DFT results

## Cu2CrSe4 [I-42m], +1% uniaxial strain along [001]
r²SCAN+rVV10 results
average volume per atom: 22.0 Å³ per atom

## L12 TaCo3 [Pm-3m], -3% uniaxial strain along [111]
r2SCAN meta-GGA results
average volume per atom: 11.5 Å³ per atom
experimental value: unstrained TaCo3 (Pm-3m): volume = 12.36 Å³/atom (diffraction)

## CoIrGe₂ [P2₁, No. 4], +0.8% [001] uniaxial strain
MACE-MPA-0 (machine-learned potential) results
average volume per atom: 13.9 Å³ per atom

## Sn₃PtSSe₇ [Cm, No. 8]
r²SCAN+rVV10 results
average volume per atom: 24.7 Å³ per atom